KAlTe₂ [I4̄2d, No. 122] | r2SCAN+rVV10 | volume: 35.2 Å³/atom
NaBF₄ [I4̄, No. 82] | r²SCAN | volume: 12.2 Å³/atom; vs experiment: NaBF4 (Cmcm): volume = 12.11 Å³/atom (diffraction)
La₂GeI₂ [P6₃/mmc, No. 194] | r2SCAN+rVV10 | volume: 37.8 Å³/atom; vs experiment: La2GeI2 (P-3m1): volume = 37.29 Å³/atom (diffraction)
TaAs [I41md] | r²SCAN | volume: 17.3 Å³/atom
La₂Cd₉Bi₉ [Cm, No. 8] | r²SCAN | volume: 33.8 Å³/atom
MgCoIO₆ [P312, No. 149] | r²SCAN | volume: 10.5 Å³/atom
NaBe₂F₅ [P321, No. 150] | r2SCAN+rVV10 | volume: 10.4 Å³/atom
V₃Re₃BeSi₂ [P6̄2m, No. 189] | r²SCAN | volume: 12.8 Å³/atom